Cu2HgSnTe4 (I-42m), Mg substituting for Hg, 1 in 4 by r2SCAN → lattice constant a 6.257 Å, c-axis lattice parameter 12.35 Å, average nearest-neighbor distance at the 4-coordinate dopant site 2.809 Å, ΔV/V (per-atom volumes) -0.227 %
CaSn2S5 (#59), neutral S-site vacancy (4-fold site), 32-atom cell by HSE06+D3(BJ) → calculated largest energy gap near the Fermi level 1.927 eV, calculated HOMO-LUMO energy gap ΔEHL 1.927 eV
Y2Ir3Ga (P63/mmc), neutral Ir vacancy, 36-atom cell by r2SCAN → mean density of states in a window of roughly ±0.4 eV centred on EF 0.563 states/eV per atom
Sn5Ge3Si4 (Pm), neutral Si-on-Sn antisite (site 5 of 5), 24-atom cell, from the pure elements by r²SCAN+rVV10 → energy of formation 0.01 eV
Pb3SeTe2 (C2/c), (010) surface, 20.2 Å film by HSE06 (remark: doubtful: it includes the strain energy of another functional's geometry) → surface formation energy 0.31 J m-2
Ti6WAl5 (#65), (010) face, 12.3 Å film by PBEsol → mean density of states in a window of roughly ±0.2 eV centred on EF 1.058 states/eV per atom
Be2Zn3SSe4 (Imm2) by r2SCAN → electron effective mass m* 0.20 m_0
digallium pentatelluride (Ga2Te5) (#36), isolated sheet, 2 layers by rVV10 (remark: doubtful) → electron affinity χ 4.29 eV
Ti3TaIn2 (#164) by r²SCAN+SOC → volume per atom 18.2 Å3/atom
ZrSiO4 (I41/amd) by HSE06 → E_f -3.34 eV atom⁻¹; vs experiment: formation enthalpy -2035 kJ/mol (powder, 298 K, oxide melt solution calorimetry)
BeCd4Te5 (#44), (100) face, 6.7 Å film by PBEsol → electron affinity χ 3.72 eV
CdGaNO (Pca21), Pb substituting for Ga, 1 in 8 by r2SCAN → ΔE_sub 3.46 eV
Ba3In2BiSb3 (#8) by PBEsol → E_f -0.73 eV atom⁻¹
TiAl5 (#12), (010) face, 17.1 Å film by HSE06 → mean density of states in a window of roughly ±0.2 eV centred on EF 0.400 states/eV per atom
Hf2ZrNbS8 (#156), P-for-S substitution (site 1 of 8), 1 in 24 by r²SCAN+D3(BJ) → mean density of states in a window of roughly ±0.4 eV centred on EF 0.281 states/eV per atom
Zr2S3 (P-31c), neutral Zr interstitial, 40-atom cell by GFN1-xTB (tight binding) → mean density of states in a window of roughly ±0.4 eV centred on EF 2.239 states/eV per atom
Sr3PdP4 (#71) by r2SCAN → E_f -1.08 eV atom⁻¹
ordered Rb0.5Na0.5HgBr3 (#148) by PBEsol (remark: without LO-TO splitting) → maximum zone-center phonon frequency (no LO-TO splitting) 158 cm^-1
CaPtZnAl2 (I4mm), neutral Al vacancy, 25-atom cell, from the pure elements by r2SCAN → energy of formation 1.90 eV
La6ZnIn5 (Cmmm) by PET-OMat-S (machine-learned potential) → volume per atom 30.5 Å3/atom
high-pressure uranium(VI) oxide, (100) face, 7.8 Å film by HSE06 → mean nearest-neighbor separation 1.876 Å, distance between the top and bottom atomic planes of the slab 7.728 Å, shortest interatomic distance d_min 1.745 Å
Cd5HgSeTe5 (P3m1), neutral Cd vacancy (site 4 of 5), 36-atom cell, from the pure elements by r2SCAN → energy of formation 2.72 eV
ordered Al0.5Ga0.5SI (#7) by rVV10 → electron effective mass m* 0.31 m_0
Sr6GeN2 (#12), (010) face, 5.3 Å film by HSEsol (remark: doubtful: it includes the strain energy of another functional's geometry) → surface formation energy 0.37 J m-2
LaCuPdSb2 (#67), In-for-Sb substitution (4-fold site), 1 in 12 by HSE06 → ΔE_sub 0.07 eV
TaRh3 (#194) by SOGGA → mean density of states in a window of roughly ±0.4 eV centred on EF 0.687 states/eV per atom
Ti2AlC (#166), neutral Al-on-Ti antisite, 28-atom cell by r2SCAN → mean density of states in a window of roughly ±0.4 eV centred on EF 0.400 states/eV per atom
Cs2Rb2HgBi2 (R-3m), Te substituting for Bi, 1 in 8 by r2SCAN → ΔE_sub -0.68 eV
ordered ZnSe0.5Te0.375S0.125 (#160) by SevenNet-0+D3(BJ) (machine-learned potential) → volume per atom 24.3 Å3/atom
Ti2Pt3Zn (#12) by LDA → mean density of states in a window of roughly ±0.4 eV centred on EF 0.727 states/eV per atom, maximum atom-resolved spin moment 0.001 μ_B
Ti2Co3Ni (R-3m), Hf substituting for Ti, 1 in 8 by MVS → spin polarization near the Fermi level -34.59 %, M_tot per cell 12.24 μ_B, maximum atom-resolved spin moment 1.633 μ_B
RhCo (P-3m1) by PET-OMat-S (machine-learned potential) → bulk modulus 215 GPa